DFT results

TiMo2S6 (space group P-31m), on the lattice of TiSn2S6 by rev-vdW-DF2 → near-Fermi-level density of states (DOS, window half-width ≈ 0.2 eV) 0.975 states/eV per atom, spin polarization P close to the Fermi level -18.06 %, largest local magnetic moment (spin contribution) 0.423 μB
Ta2Ir (space group I4/mmm, no. 139), uniaxially strained by -2% along [001] by r2SCAN → mean ε_trans 0.833 %
Ga2Al2NP3 (space group P3m1, no. 156), uniaxially strained by -1.5% along [0001] by r2SCAN → calculated minimum direct band gap 0.684 eV
Sr2Au6In (space group Fm-3m, no. 225), P = 2 GPa by r2SCAN-L → volume 24 Å^3/atom
MgFeC2O6 (space group R-3, no. 148) by PBEsol+SOC → largest local magnetic moment (spin contribution) 3.586 μB, largest magnitude of the atomic orbital moment μL 0.289 μB
HgZn4S2Se3 (space group R3m, no. 160), under biaxial strain of -2.4% in the (10-10) plane, other dimensions fixed by PBEsol → calculated Eg 0.8 eV
YRu3Ni2 (space group P6/mmm, no. 191) by PET-OMat-S (machine-learned potential) → lowest optical-branch frequency at the BZ center (negative for an imaginary mode) 83.57 cm⁻¹
Ca2RhZnO6 (space group C2/m, no. 12) by PET-OMat-S (machine-learned potential) → volume 12 Å^3/atom
Ti3NbAl8 (space group Cm, no. 8) by r2SCAN → volume 16 Å^3/atom
MnRuZn4 (space group Immm, no. 71) by HSE12 (remark: not the ground state) → magnetic moment 0.7 μB/atom
In2Te2ClBr (space group Cm, no. 8) by vdW-DF-cx → directional harmonic mean hole mass ⟨1/mh*⟩⁻¹ 0.818 m_0
Sc2MnNi (space group P4/mmm, no. 123) by HSE06 → magnetic moment 1.1 μB/atom
Ti2Ag3 (space group I4/mmm, no. 139), P = 15 GPa by HSE06 → calculated Eg 0.0 eV
CaScAl6 (space group P4/mmm) by PBEsol → volume 18 Å^3/atom
KO3Br (space group P21/m, no. 11) by PBEsol → volume 18 Å^3/atom [measured: KO3Br (R3m): volume 16.95 Å³/atom (diffraction)]
C4H5N3Se (space group P-1), at 4.5 GPa by HLE17 → calculated Eg 3.3 eV
PbGe2Se3 (space group P21/m, no. 11) by PBEsol → average Ge-site bond length (6 nearest neighbors) 2.812 Å
NbMoIr6 (space group P-6m2, no. 187), uniaxially strained by +1.6% along [1-100] by PBEsol → volume 15 Å^3/atom
SrPbO2 (space group P-3m1, no. 164), same cell size and shape as BaSrO2 by HSE06 → calculated Eg 1.8 eV
chromium nitride (CrN) (space group I4/mmm, no. 139), uniaxially strained by -3% along [100] by PBEsol+DMFT → calculated Eg 0.0 eV
MgHfCu4 (space group F-43m) by PET-OMAD-S (machine-learned potential) → volume 14 Å^3/atom
MnPd11 (space group Immm, no. 71), +1.6% biaxial strain parallel to (001) by PBEsol (remark: not the ground state) → d_max from Pd to its first coordination shell 2.805 Å, out-of-plane strain normal to (001) -2.263 %
Ti4TaAl5 (space group P4/mmm, no. 123) by EAM (force field) (remark: doubtful: it relaxed to a cell whose proportions differ from the given one's by over 8%; without LO-TO splitting) → highest-frequency Γ mode without LO–TO splitting 282 cm⁻¹
VGaO3 (space group P63/mmc, no. 194) by r2SCAN+rVV10 → largest local magnetic moment (spin contribution) 1.862 μB